How well do first-principles methods describe BaSiN2 (Cmce)?

Volume: calculated: SevenNet-0 (machine-learned potential) 15.85 Å³/atom; DFT (PBEsol) 15.04 Å³/atom; DFT-LDA 14.54 Å³/atom; AFQMC on the volume (with the RPA's size correction) 15.1 Å³/atom; MACE-MPA-0 (machine-learned potential) 15.68 Å³/atom; r2SCAN+rVV10 15.06 Å³/atom; PET-OMAD-S (machine-learned potential) 15.02 Å³/atom; hybrid DFT (HSE06) 15.15 Å³/atom; DFT (r2SCAN) 15.24 Å³/atom; DFT (PBE) 15.68 Å³/atom; MS-PBEl 15.46 Å³/atom; PET-MAD-S 1.6 (machine-learned potential) 15.23 Å³/atom | measured: 15.09 Å³/atom (150 K, diffraction)
Band gap: calculated: DFT (PBE) 2.87 eV; RPBE 3.00 eV; GW (G0W0 from r2SCAN) 4.61 eV; DFT-LDA 2.76 eV; DFT (PBEsol) 2.92 eV; GLLB-SC 5.50 eV; DD-RSH-CAM with spin-orbit coupling 4.80 eV; DFT (r2SCAN) 3.42 eV; PBE0 4.84 eV; hybrid DFT (HSE06) 4.14 eV; revPBE+D3(BJ) 3.02 eV; DD-r2SCANH with spin-orbit coupling 4.81 eV; MS2 3.16 eV; r2SCAN0 5.19 eV | measured: 4.1 eV (optical gap, roughly, at an unstated temperature)